First-principles data

Task: estimate the PBEsol result for hcp Re (P63/mmc, no. 194) (-1.5% biaxial strain in the (10-10) plane).
Answer: volume 14.3 Å³/atom
Experimentally, unstrained Re (P63/mmc) has a volume of 14.71 Å³/atom (diffraction).

Q: What does PET-OMat-S (machine-learned potential) give for 3C-SiC (F-43m)?
A: The volume is 10.5 Å³/atom.
Experiment gives it a volume of 10.35 Å³/atom (diffraction).

Q: What does PET-OMAD-S (machine-learned potential) give for theta-Al2Cu (I4/mcm) (at 3 GPa)?
A: The volume is 14.1 Å³/atom.
In the lab, Al2Cu (I4/mcm) at ambient pressure shows a volume of 14.96 Å³/atom (diffraction).

Q: What does PBE give for delta-TiH2 (at 1.5 GPa)?
A: The volume is 7.2 Å³/atom.
When TiH2 (Fm-3m) at ambient pressure is measured, the volume is 7.42 Å³/atom (diffraction).

Q: What does PBE give for half-Heusler ZrNiGe (F-43m)?
A: The volume is 17.0 Å³/atom.

Q: What does PBE+rVV10L give for sudburyite (PdSb) (P63/mmc)?
A: The volume is 20.8 Å³/atom.
Experimentally, it has a volume of 20.10 Å³/atom (diffraction).

Task: estimate the PET-OMAD-S (machine-learned potential) result for SnSi5 (I-4m2, no. 119).
Answer: volume 22.1 Å³/atom

Task: estimate the LDA result for BAl3As4 (R3m, no. 160).
Answer: volume 20.1 Å³/atom

Task: estimate the PET-OMAD-S (machine-learned potential) result for matlockite-type BaFBr (P4/nmm).
Answer: volume 24.6 Å³/atom
As measured, it has a volume of 25.20 Å³/atom (diffraction).

Q: What does PBEsol give for TiAg3 (P4/mmm, no. 123)?
A: The volume is 16.5 Å³/atom.

Q: What does LDA give for SrAl4 (Fmmm, no. 69)?
A: The volume is 21.1 Å³/atom.

Task: estimate the LDA result for CsCl-type LiHg (Pm-3m).
Answer: volume 16.6 Å³/atom
In the lab, LiHg (Pm-3m) shows a volume of 17.76 Å³/atom (diffraction).

Q: What does r2SCAN give for bct Sn (I4/mmm, no. 139)?
A: The volume is 27.1 Å³/atom.
As measured, it has a volume of 29.51 Å³/atom (diffraction).

Q: What does PBE give for NaI (Fm-3m)?
A: The volume is 34.9 Å³/atom.
Experiment gives NaI (Fm-3m) a volume of 33.90 Å³/atom (diffraction).

Task: estimate the GFN1-xTB (tight binding) result for 2H-Si.
Answer: volume 22.0 Å³/atom
In the lab, Si (Fd-3m) shows a volume of 20.02 Å³/atom (298 K, diffraction).

Task: estimate the PET-OMAD-S (machine-learned potential) result for antifluorite Li2O (at 2 GPa).
Answer: volume 7.8 Å³/atom
As measured, Li2O (Fm-3m) at ambient pressure has a volume of 8.22 Å³/atom (diffraction).